Computed values

With r2SCAN meta-GGA, we obtain for ditungsten carbide (space group P3̄1m) a V/N of 12.5 Å³/atom. Calculations on Rh₂Ga₉ (space group Pc) with r2SCAN meta-GGA yield a V/N of 16.3 Å³/atom. When it is measured, the volume is 16.40 Å³/atom (diffraction). With r2SCAN meta-GGA, we obtain for UIr₃B₄ (space group P6₃/m) a V/N of 11.7 Å³/atom. With DFT (PBE), we obtain for AcOs (space group Cmcm) a V/N of 29.3 Å³/atom. Calculations on Na₃O(NO₂) (space group P4̄2₁m) with r2SCAN meta-GGA yield a V/N of 13.3 Å³/atom. With vdW-DF-cx, we obtain for TlIF₄ (space group P4/m) a V/N of 22.6 Å³/atom. Calculations on K₂LiYH₆ (space group Fm3̄m) with r2SCAN meta-GGA yield a V/N of 15.6 Å³/atom. Calculations on La2O2Te (space group P-3m1) with r2SCAN meta-GGA yield a V/N of 22.6 Å³/atom. As measured, La2O2Te (I4/mmm) has a volume of 22.13 Å³/atom (diffraction). Calculations on Ru3P2 (space group P-3m1) with r2SCAN meta-GGA yield a V/N of 13.8 Å³/atom. With r²SCAN+rVV10, we obtain for SrAlSi (space group P6̄m2) a V/N of 24.7 Å³/atom. With DFT (PBE), we obtain for HfSiTe (space group Cmcm) a V/N of 25.2 Å³/atom. As measured, HfSiTe (P4/nmm) has a volume of 21.84 Å³/atom (diffraction). With r²SCAN+rVV10, we obtain for Ba4O3I2 (space group C222) a V/N of 30.5 Å³/atom. Calculations on ZrGaSb (space group P4/nmm) with r2SCAN meta-GGA yield a V/N of 21.8 Å³/atom. Calculations on Sr₂Sn (space group Pnma) with r2SCAN meta-GGA yield a V/N of 38.3 Å³/atom. In experiments on it, the volume is 37.94 Å³/atom (diffraction). With r2SCAN meta-GGA, we obtain for ScThN2 (space group R-3m) a V/N of 14.4 Å³/atom. With r²SCAN+rVV10, we obtain for weberite cadmium pyroantimonate a V/N of 12.3 Å³/atom.